First-principles data

Formula; Symmetry; System; Theory; Remark; Result; measured
Ge2HfSnO6; P4/mmm; -; PBE; -; "density 6.604 g/cm³; mean distance to the nearest neighbour 2.196 Å; lattice constant a 4.088 Å; lattice constant c 8.100 Å; mean distance from the Sn site to its 6 nearest neighbours 2.033 Å"; -
PdNi2Co; P3m1; -; PBEsol; -; "density 10.07 g/cm³; mean distance to the nearest neighbour 2.460 Å; lattice constant a 2.569 Å; lattice constant c 8.157 Å; mean distance from the Pd site to its 12 nearest neighbours 2.592 Å"; -
Fe3O4; Fd-3m; under biaxial strain of +0.8% in the (110) plane; PBEsol; not the ground state; "density 5.840 g/cm³; mean distance to the nearest neighbour 1.915 Å; shortest distance from O to its first shell of neighbours 1.908 Å; longest distance from O to its first shell of neighbours 1.935 Å; strain normal to the (110) plane -1.108 %"; unstrained Fe3O4 (inverse spinel, Fd-3m): density 5.2 g/cm³
orthorhombic BaCl2; Pnma; -; PBE; -; "density 3.797 g/cm³; mean distance to the nearest neighbour 3.134 Å; lattice constant a 7.960 Å; lattice constant b 4.809 Å; lattice constant c 9.515 Å; mean distance from the Cl site to its first shell of neighbours 3.171 Å"; density 3.86 g/cm³ (orthorhombic, 298 K), a = 7.878, b = 4.736, c = 9.436 Å (polycrystal, 295 K, X-ray diffraction, on the paper's own axes)
LuB4; P4/mbm; -; r2SCAN; -; "density 7.412 g/cm³; mean distance to the nearest neighbour 1.877 Å; lattice constant a 7.020 Å; lattice constant c 3.968 Å; mean distance from the Lu site to its 18 nearest neighbours 2.785 Å"; density 7.52 g/cm³ (tetragonal), a = 7.036, c = 3.974 Å (tetragonal)
B1 FeO; -; under biaxial strain of +1% in the (001) plane; PBEsol; -; "density 6.160 g/cm³; mean distance to the nearest neighbour 2.103 Å; shortest distance from O to its first shell of neighbours 2.103 Å; longest distance from O to its first shell of neighbours 2.146 Å; strain normal to the (001) plane -0.990 %"; unstrained FeO (wüstite, NaCl type, Fm-3m): density 5.7 g/cm³ (iron-deficient Fe1-xO)
HfO2; P42/nmc; -; PBE; -; "density 10.38 g/cm³; mean distance to the nearest neighbour 2.064 Å; lattice constant a 3.589 Å; lattice constant c 5.229 Å; shortest distance from Hf to another atom 2.064 Å"; HfO2 (phase not stated): density 10.2 g/cm³
MgLaSi; I41md; -; LDA; -; "density 4.391 g/cm³; mean distance to the nearest neighbour 2.792 Å; lattice constant a 4.335 Å; lattice constant c 15.40 Å; mean distance from the Mg site to its 3 nearest neighbours 2.535 Å"; -